Formula, Symmetry, System, Functional, Remark, Workfunction [eV], experiment
orthorhombic iridium monosilicide(1 0 0) surface, -, 11.1 Å thick, PBEsol, -, 5.05, IrSi (Pnma): work function = 5.08 eV (photoemission in UHV)
rhombohedral PtAu(10-10) surface, R-3m, 5.8 Å thick, PBEsol, -, 5.56, -
protactinium dicarbide (PaC2), -, "(001) thin film, ≈9 Å thick, C → Ge substitution at the outermost C sites", LDA, -, 5.06, -
Sc2Ge2S5, -, "substitutional bromine impurity at the sulfur site (next to 3 Sc) in a sheet, 1/20 substitution", PBEsol, doubtful, 4.66, -
HfNi2Sb, P63/mmc, "(10-10) surface, 3.7 Å film", PBE, -, 3.76, -
trigonal TiAlN2(11-20) surface, P3m1, 4.7 Å thick, PBEsol, -, 3.22, -
trigonal ZrSeTe, P3m1, "2D sheet, 1L nanosheet", PBEsol, doubtful, 5.02, -
rhombohedral ordered MnSe0.5Te0.5(11-20) surface, R3m, 4.2 Å thick, PBEsol, not the ground state; doubtful, 4.43, -
NaLiTi2O4, C2/m, "(010) surface, 4.4 Å film", LDA, -, 2.62, -
Co6MoSi6, P6/mmm, "(10-11) surface, 7.3 Å film", r²SCAN, -, 5.01, -
hexagonal CoCu(11-20) surface, P-6m2, 6.2 Å thick, PBEsol, -, 4.23, -
Au, -, "(111) film, about 7 Å thick, with Pd for the outermost Au", PBE, -, 5.22, -